orthorhombic intermetallic CaLaPtCu (space group Amm2, orthorhombic) by r2SCAN+rVV10 => density of states N(E) averaged over approximately E_F ± 0.2 eV 0.676 states/eV per atom, mean Fermi speed 3.884 10⁵ m/s
ZrRh3 (space group Pm-3m), on the lattice of TiRh3 by vdW-DF3-opt2 => lowest optical-branch frequency at the BZ center (negative for an imaginary mode) 186.7 cm⁻¹
orthorhombic Ti4N3O (space group Cmmm, orthorhombic), on the lattice of Zr4N3O by PBEsol => density of states N(E) averaged over approximately E_F ± 0.2 eV 0.488 states/eV per atom
orthorhombic CsRbCaBrI3 (space group Imm2, orthorhombic) by HSE06 => theoretical E_gap 4.80 eV
zinc telluride (ZnTe) by PET-MAD-S 1.6 (machine-learned potential) => average κ_L at room temperature 28.34 W/(m K), orientation-averaged phonon thermal conductivity at room temperature for isotopically pure material 29.84 W/(m K); vs measured: thermal conductivity 0.18 W/(cm K) (300 K, lattice part)
Ti4Mg3 (space group P6/mmm) by PET-MAD-S 1.6 (machine-learned potential) => elastic stiffness coefficient c44 18.88 GPa, ν (Hill average) 0.346, polycrystalline P-wave velocity 5.794 km s⁻¹, v_t (polycrystal) 2.813 km s⁻¹, Debye temperature derived from elastic moduli 355.4 K
As3P (space group P-1) by r2SCAN+D3(BJ) => heat of formation 0.02 eV per atom
trigonal ordered In0.125Ga0.875Se0.75S0.25 (space group P3m1, trigonal) by r2SCAN+D3(BJ) => average volume per atom 24.3 Å^3/atom
rhombohedral intermetallic Ag5Pd (space group R32, rhombohedral) by HSE06 => density of states N(E) averaged over approximately E_F ± 0.2 eV 0.232 states/eV per atom
tetragonal InAsO4 (space group I41/amd, tetragonal) by PBEsol => Debye temperature derived from elastic moduli 446.5 K
monoclinic ordered SrZn0.5Cd0.5OSe (space group Cm, monoclinic) by r²SCAN => heat of formation -1.92 eV per atom
tetragonal ordered Ba0.5Sr0.5Cl2 (space group P4/mmm, tetragonal), 1 + 1 superlattice by LDA => B_0 43 GPa
tetragonal ordered AlAs0.25Sb0.75 (space group I-42m, tetragonal) by PBEsol => theoretical E_gap 0.99 eV
tetragonal mercury telluride (HgTe) (space group P42/mnm, tetragonal) by Stillinger-Weber (force field) (remark: without LO-TO splitting) => highest phonon wavenumber at q = 0 (without LO–TO splitting) 202 cm⁻¹; vs measured: HgTe (zinc blende, F-43m): highest zone-centre phonon 116 cm⁻¹ (film, 1.5 K, resonant Raman scattering)
rhombohedral ordered K0.5Na0.5O3At (space group R3, rhombohedral) by r²SCAN => electron effective mass m* 0.40 mₑ
tetragonal intermetallic Mg3Au2Ag (space group P4/mmm, tetragonal), on the lattice of Mg3Ir2Ag by PBEsol => ρ(300 K) 3.8 micro-ohm cm
tetragonal intermetallic TaPt3 (space group P4/mmm, tetragonal) by AM05 => density of states N(E) averaged over approximately E_F ± 0.2 eV 0.770 states/eV per atom, mean Fermi speed 5.479 10⁵ m/s
rhombohedral PbCdSTe (space group R3m, rhombohedral) by r²SCAN => Debye temperature derived from elastic moduli 127.5 K
tetragonal Al2At3 (space group I41/amd, tetragonal) by PBEsol => average volume per atom 34.7 Å^3/atom
monoclinic ordered In0.4Ga0.4Al0.2As0.4P0.6 (space group Cm, monoclinic) by MACE-MPA-0+D3(BJ) (machine-learned potential) => G_H 34.96 GPa, E_Hill 91.28 GPa, highest phonon frequency at q = 0 for the cell used in the calculation 420.1 cm⁻¹, mixing energy relative to In2Ga2AlP5 and In2Ga2AlAs5 in the Imm2 structure -5.397 meV per atom, ν (Hill average) 0.305, empirically estimated Vickers hardness 5.279 GPa
CaCo2O6 (space group P-31m) by PBEsol+SOC => density of states N(E) averaged over approximately E_F ± 0.2 eV 0.556 states/eV per atom, maximum site-projected spin moment 1.089 μB, maximum on-site orbital magnetic moment (absolute value) 0.025 μB
cubic ordered NaBr0.75I0.25 (space group Pm-3m, cubic) by vdW-DF-cx => average volume per atom 28.9 Å^3/atom
P2Te5 (space group C2/m) by r2SCAN+SOC => theoretical E_gap 0.00 eV
orthorhombic ordered In0.2Al0.8Sb0.2As0.8 (space group Imm2, orthorhombic), +1% biaxial strain in the (001) plane by HSE06 => theoretical E_g^dir 1.632 eV
rhombohedral ordered CdS0.2Se0.2Te0.6 (space group R3m, rhombohedral), +1.6% uniaxial strain along [0001], other dimensions held by PET-OMAD-S (machine-learned potential) => lowest optical-branch frequency at the BZ center (negative for an imaginary mode) 20.82 cm⁻¹
tetragonal magnesium copper tin telluride (MgCu2SnTe4) (space group I-42m, tetragonal) by PBEsol => B_0 49 GPa
tetragonal ordered V2Se0.25S0.75 (space group I4mm, tetragonal) by r2SCAN+D3(BJ) => density 5.637 g cm⁻³, mean nearest-neighbour distance 2.415 Å, lattice constant a 4.352 Å, c-axis length 18.13 Å, average distance d_avg from S to the 5 nearest atoms 2.384 Å, average distance d_avg from Se to the 5 nearest atoms 2.525 Å
Rh3NiGa2 (space group P-3m1), +1.5% shear strain between [0001] and [11-20] by HISS => theoretical E_gap 0.00 eV
tetragonal potassium cadmium indium telluride (KCd2InTe4) (space group I-42m, tetragonal) by HSE06 => average volume per atom 39.3 Å^3/atom
orthorhombic Cd2Be3S3Se2 (space group Imm2, orthorhombic) by r²SCAN => heat of formation -0.90 eV per atom
rhombohedral lithium thallium bismuth bromide (Li2TlBiBr6) (space group R-3, rhombohedral) by optB88-vdW => heat of formation -1.37 eV per atom
Ba2CuNiGe6 (space group Amm2), at 8 GPa by MACE-MPA-0 (machine-learned potential) => average volume per atom 19.3 Å^3/atom